formula & space group & case & theory & remark & result & expt. \\
\hline
ordered Cs$_{0.4}$Li$_{0.6}$At & C2/m, #12 & +1.2% biaxial strain parallel to (100) & DFT (r2SCAN) & - & strain energy per atom 0.533 meV atom⁻¹; average in-plane stress (σ$_{xx}$ + σ$_{yy}$)/2 (tensile > 0) 0.165 GPa & - \\
GaAgMgSe$_{3}$ & Cm, #8 & - & hybrid DFT (HSE06) & - & a-axis lattice constant 13.81 Å; unit-cell parameter b 4.084 Å; length of lattice vector c 6.045 Å; D$_{calc}$ 4.748 g cm⁻³; average nearest-neighbor distance 2.468 Å; angle β between the conventional lattice vectors a and c 115.8 ° & - \\
Zn$_{2}$CaSeO$_{6}$ & R3, #146 & - & DFT (PBEsol) & - & lowest zone-center optical phonon frequency (negative if imaginary) 98.93 cm⁻¹; direction-averaged optical dielectric constant 4.428; long-wavelength index of refraction (isotropic average) 2.104; n$_{e}$ − n$_{o}$ -0.043 & - \\
VInO3 & R-3 & - & MS-B86bl & - & conduction-band effective mass 0.45 m₀ & - \\
SnZnLi$_{2}$S$_{4}$ & I-42m, #121 & - & DFT-LDA & without LO-TO splitting & highest phonon wavenumber at q = 0 (without LO–TO splitting) 410 cm⁻¹ & - \\
InMg$_{2}$Y$_{3}$ & P4/mmm, #123 & - & DFT (PBEsol) & - & lowest zone-center optical phonon frequency (negative if imaginary) 79.44 cm⁻¹; ab-plane electron-phonon resistivity at room temperature 46.18 μΩ cm; phonon-induced electrical resistivity in the c direction at room temperature 62.87 μΩ cm; λ 0.356; electron MFP at room temperature 3.669 nm & - \\
HgF & I4/mmm & - & revM06 & - & calculated direct gap E$_{g}$,dir 5.259 eV & - \\
half-Heusler TiPtGe & F-43m & - & DFT (r2SCAN) & - & B$_{0}$ 168 GPa & - \\
Al$_{2}$AgLiTeSe$_{3}$ & Cm, #8 & - & hybrid DFT (HSE06) & - & volume 25.3 Å^3/atom & - \\
Mg4SnZnO6 & C2/m & - & r2SCAN-L & - & calculated energy gap 1.15 eV & - \\
TaRb$_{3}$Se$_{2}$Po$_{2}$ & Fmm2, #42 & - & r2SCAN+D3(BJ)-ATM & - & direction-averaged optical dielectric constant 4.373; long-wavelength index of refraction (isotropic average) 2.091 & - \\
BaSrZr2O6 & Imm2 & on the lattice of BaSrPb2O6 & DFT (r2SCAN) & - & lowest zone-center optical phonon frequency (negative if imaginary) -34.65 cm⁻¹ & - \\
Cu3PS4 & P-43m & - & BLYP & - & E$_{f}$ -0.20 eV per atom & - \\
ordered Cd$_{0.5}$Hg$_{0.5}$S$_{0.5}$Te$_{0.5}$ & Pmm2, #25 & under biaxial strain of +1.6% in the (001) plane, other dimensions fixed & DFT (PBEsol) & without LO-TO splitting & highest phonon wavenumber at q = 0 (without LO–TO splitting) 243 cm⁻¹ & - \\
NiIrZrCd & F-43m, #216 & - & optB86b-vdW & - & E$_{f}$ -0.39 eV per atom & - \\
Zn$_{7}$Pd & Fm-3m, #225 & - & DFT (r2SCAN) & - & mean density of states in a window of roughly ±0.2 eV centred on E$_{F}$ 0.220 states/eV per atom & - \\
TiAu2Ga & Fm-3m & - & DFT (PBEsol) & doubtful: the average over energy may be far from the value at the Fermi level itself, and can even change the other way & mean density of states in a window of roughly ±0.2 eV centred on E$_{F}$ 0.571 states/eV per atom & - \\
HgCsRbTe & F-43m, #216 & - & PET-OMat-S (machine-learned potential) & - & B$_{0}$ 11 GPa & - \\
post-perovskite PtCaO$_{3}$ & - & - & DFT-LDA & - & volume 10.9 Å^3/atom & volume = 11.40 Å³/atom (diffraction) \\
Ga$_{4}$N$_{3}$P & P3m1, #156 & - & r2SCAN+SOC & - & E$_{f}$ -0.40 eV per atom & - \\
ordered PbS$_{0.25}$Se$_{0.25}$Te$_{0.5}$ & P3m1, #156 & - & DFT (PBEsol) & - & lowest zone-center optical phonon frequency (negative if imaginary) 21.85 cm⁻¹ & - \\
Pt$_{3}$Ti$_{5}$ & P-4m2, #115 & - & EAM (force field) & - & B$_{0}$ 153 GPa & - \\
Mg5CdS6 & Cm & - & DFT (PBEsol) & - & calculated energy gap 2.81 eV & - \\
RbKS & Pnma & - & hybrid DFT (HSE06) & - & calculated energy gap 3.24 eV & - \\
BiZnI & Cmcm, #63 & - & r2SCAN+D3(BJ)-ATM & - & volume 36.1 Å^3/atom & - \\
Mo2SSe3 & C2/m & - & r2SCAN+rVV10 & - & mean distance between the molybdenum site and the 6 closest atoms 2.514 Å & - \\
In$_{4}$CsBr$_{5}$ & I4/m, #87 & - & rev-vdW-DF2 & - & harmonic average of the effective mass of holes over crystal directions 0.708 m₀ & - \\
WGe$_{2}$ & I4/mmm, #139 & +1% biaxial strain parallel to (001) & DFT (r2SCAN) & without LO-TO splitting & highest phonon wavenumber at q = 0 (without LO–TO splitting) 271 cm⁻¹ & - \\
B$_{5}$Bi$_{2}$As$_{2}$Sb & R3m, #160 & under biaxial strain of +2% in the (0001) plane, other dimensions fixed & B1WC & - & calculated direct gap E$_{g}$,dir 1.002 eV & - \\
SnRh$_{6}$Mo & P4/mmm, #123 & - & DFT (r2SCAN) & - & E$_{f}$ -0.29 eV per atom & - \\
Y$_{2}$Ge$_{2}$O$_{7}$ & C2/m, #12 & +1% biaxial strain parallel to (001) & hybrid DFT (HSE06) & without LO-TO splitting & highest phonon wavenumber at q = 0 (without LO–TO splitting) 966 cm⁻¹ & - \\
Sr2CuO4 & I4/mmm & - & SevenNet-0 (machine-learned potential) & - & lowest zone-center optical phonon frequency (negative if imaginary) 105.8 cm⁻¹ & - \\